Computed values

D019 Fe3Ga in P63/mmc (uniaxial [0001] strain of +1.6%) was studied in PBEsol, where its density of states within about 0.2 eV of the Fermi level equals 0.746 states/eV per atom, its spin polarisation near the Fermi level equals 4.31 %, its largest spin moment on one atom equals 2.211 μB, its energy relative to the unstrained cell equals 2.389 meV/atom and its uniaxial stress, positive in tension equals 4.470 GPa. Measurements on unstrained Fe3Ga (Fm-3m) find an ordered moment of 1.7 μB (for Fe).